{"formula": "ZrHf₂Mn₂S₈", "sg": "C2, monoclinic", "xc": "DFT (PBEsol)", "volume [Å³/atom]": 20}
{"formula": "ZnNi₆Ta", "sg": "P4/mmm, tetragonal", "case": "neutral tantalum vacancy defect, supercell size: 32 atoms, reference: pure elements", "xc": "r2SCAN+rVV10", "remark": "doubtful: it includes the strain energy of another functional's geometry", "defect formation energy [eV]": 4.0}
{"formula": "AlPt₂Ti", "case": "thin (110)-oriented layer, approximately 8 Å thick, with In on the outermost Al sites", "xc": "HSE06 hybrid DFT", "remark": "doubtful", "work function [eV]": 4.4}
{"formula": "RbAgZnSe2", "sg": "C2/m", "xc": "DD-r2SCANH", "calculated widest gap near the Fermi level [eV]": 3.139, "calculated gap between filled and empty levels [eV]": 3.139}
{"formula": "Ni₂Co₂Ru₃", "sg": "R-3m, rhombohedral", "xc": "DFT (PBEsol)", "energy of formation [eV/atom]": 0.2}
{"formula": "Ga₃PtRu₂", "sg": "P4/mmm, tetragonal", "case": "(101)-oriented surface, t_film = 8.6 Å", "xc": "r2SCAN meta-GGA", "surface energy [J/m2]": 2.1}
{"formula": "Bi₂Ca₁₅Sr₃Te₁₆", "sg": "C2/m, monoclinic", "case": "middle dopant pair", "xc": "PET-OMat-S (machine-learned potential)", "interaction energy of the pair (negative for attraction) [eV]": 0.314}
{"formula": "IrAsTe", "sg": "P2₁3, cubic", "case": "(001)-oriented surface, t_film = 9.2 Å", "xc": "BLYP", "ionization energy [eV]": 4.4}
{"formula": "tolovkite (IrSbS)", "sg": "P213", "case": "(001) surface, 6.0 Å film", "xc": "PET-OMat-S (machine-learned potential)", "surface energy [J/m2]": 1.0}
{"formula": "SrHN", "sg": "Cmcm, orthorhombic", "xc": "DFT (PBEsol)", "remark": "without LO-TO splitting", "top optical phonon [cm-1]": 3179}
{"formula": "AlPtY", "sg": "Pnma, orthorhombic", "case": "(010)-oriented surface, t_film = 4.4 Å", "xc": "DFT (PBEsol)", "surface energy [J/m2]": 1.6}
{"formula": "TaPd", "sg": "P4/nmm", "case": "Y substituting for Pd, 1 in 16", "xc": "HSE06 hybrid DFT", "substitution energy [eV]": 3.0}
{"formula": "Co₄LaB", "sg": "P6/mmm, hexagonal", "xc": "HSE12s", "remark": "doubtful: it relaxed to a cell whose proportions differ from the given one's by over 8%", "density of states within about 0.4 eV of the Fermi level [states/eV per atom]": 0.460, "spin polarisation near the Fermi level [%]": -14.42, "largest spin moment on one atom [μB]": 2.527}
{"formula": "Ti3NbRu3Co", "sg": "Amm2", "case": "neutral Ru vacancy (next to 2 Co, 2 Nb, 4 Ru and 6 Ti), 32-atom cell", "xc": "DFT (PBEsol)", "density of states within about 0.4 eV of the Fermi level [states/eV per atom]": 0.721, "spin polarisation near the Fermi level [%]": 9.98, "net spin moment of the cell [μB]": 3.079, "largest spin moment on one atom [μB]": 0.858}
{"formula": "ZnC", "sg": "P-3m1, trigonal", "case": "neutral zinc vacancy defect, supercell size: 36 atoms", "xc": "rVV10", "density of states within about 0.4 eV of the Fermi level [states/eV per atom]": 0.178}
{"formula": "PdSrP", "sg": "I4₁md, tetragonal", "case": "(100)-oriented surface, t_film = 10.5 Å", "xc": "r2SCAN+SOC", "density of states within about 0.2 eV of the Fermi level [states/eV per atom]": 0.520}
{"formula": "URb₂O₄", "sg": "I4/mmm, tetragonal", "case": "neutral uranium vacancy defect, supercell size: 35 atoms", "xc": "DFT (PBEsol)", "net spin moment of the cell [μB]": 5.991, "largest spin moment on one atom [μB]": 0.843}
{"formula": "Zn3AsPO8", "sg": "P1", "xc": "DFT (PBEsol)", "energy of formation [eV/atom]": -1.7}
{"formula": "InLiSe₂", "sg": "R-3m, rhombohedral", "case": "(10-10)-oriented surface, t_film = 6.7 Å", "experiment": "bulk InLiSe2 (Pna21): band gap 2.83 eV (300 K, UV-vis-NIR transmission)", "xc": "DFT-LDA", "calculated band gap [eV]": 1.1}
{"formula": "HfTlS₂Cl", "sg": "P2₁/m, monoclinic", "case": "(100)-oriented surface, t_film = 16.0 Å", "xc": "revTPSS", "remark": "doubtful: it includes the strain energy of another functional's geometry", "surface energy [J/m2]": 0.1}
{"formula": "Ga₂V₂Nb", "sg": "C2/m, monoclinic", "case": "(001)-oriented surface, t_film = 4.8 Å", "xc": "vdW-DF-C09", "density of states within about 0.2 eV of the Fermi level [states/eV per atom]": 0.954, "spin polarisation near the Fermi level [%]": 46.78, "largest spin moment on one atom [μB]": 2.233}
{"formula": "PdPbF6", "sg": "R-3m", "case": "(11-20) surface, 11.0 Å film", "xc": "HSE06 hybrid DFT", "calculated band gap [eV]": 3.2}
{"formula": "Pt₃RhZr₂Si₄", "sg": "P-4m2, tetragonal", "case": "neutral silicon vacancy defect (site 1 of 3), supercell size: 40 atoms, reference: pure elements", "xc": "MS-B86bl", "remark": "doubtful: it includes the strain energy of another functional's geometry", "defect formation energy [eV]": 2.0}
{"formula": "HfCu₂BaSe₄", "sg": "I222, orthorhombic", "case": "(001)-oriented surface, t_film = 4.2 Å", "xc": "HSE06 hybrid DFT", "surface energy [J/m2]": 0.2}